rhombohedral ZrSn2S6 (space group R-3), constrained to the ZrSn2Se6 lattice by HSE06+D3(BJ) → calculated bandgap 1.25 eV
rhombohedral Na2PbSnCl6 (space group R3), -1% uniaxial strain parallel to [0001] by PBE0 → calculated bandgap 4.96 eV
rhombohedral Ga2Al3P5 (space group R3m), at a pressure of 2 GPa by r2SCAN → calculated bandgap 1.75 eV
monoclinic AlNb4 (space group C2/m) by HSEsol → calculated bandgap 0.00 eV
ScAl3N4 (space group Pm) by EV93 → calculated bandgap 3.89 eV
InSnSb (space group P3m1), -1.5% uniaxial strain along [0001] by HSE06 → calculated bandgap 0.00 eV
TiNb2 (space group Cmcm) by HISS → calculated bandgap 0.00 eV
trigonal Be6S5O (space group P31m), ε_biax = +1.6% in the (0001) plane, all other strains zero by PBEsol → calculated bandgap 3.34 eV
monoclinic TiPt2Se5Te (space group Cm), constrained to the ZrPt2Se5Te lattice by GW (G0W0@r2SCAN) → calculated bandgap 0.91 eV
tetragonal HfAu (space group P4/nmm) by WC → calculated bandgap 0.00 eV
rhombohedral HgZn4SeTe4 (space group R3m) by HSE06 → calculated bandgap 0.81 eV
Au5Ag (space group P-62m), +1.5% shear strain between [0001] and [11-20] by r2SCAN+SOC → calculated bandgap 0.00 eV
rhombohedral Y2SSe2 (space group R-3m) by rVV10 → calculated bandgap 1.54 eV
cubic CaLaCoGa (space group F-43m) by HSEsol (remark: not the ground state) → calculated bandgap 0.00 eV
CuAu-ordered AlGaN2 by LDA → calculated bandgap 2.89 eV
rhombohedral CaSb2SnO6 (space group R3) by r2SCAN0+SOC → calculated bandgap 5.29 eV
tetragonal LaScPt2Zn (space group I-4m2), (001)-plane biaxial strain: +3% by r2SCAN+SOC → calculated bandgap 0.00 eV
triclinic Cs3AuF6 (space group P-1), at a pressure of 4 GPa by PBEsol (remark: doubtful) → calculated bandgap 1.24 eV
tetragonal SrTiPt2Ga (space group I-4m2) by LDA → calculated bandgap 0.00 eV
tetragonal Cu2GaAlTe4 (space group I-42m) by HSE06 → calculated bandgap 1.05 eV; vs experiment: Cu2GaAlTe4 (alloy, I-42d): band gap = 1.42 eV (nanostructure)
monoclinic CsKIn2O2 (space group Cm), shear strain of +2.4% between the [001] and [010] directions by TASK → calculated bandgap 2.11 eV
tetragonal BeCdGe2As4 (space group I-4) by HSE06 → calculated bandgap 1.04 eV
Y2Zn6In (space group P-3m1) by HISS → calculated bandgap 0.00 eV
rhombohedral BaAg2Zn (space group R-3m) by PBEsol → calculated bandgap 0.00 eV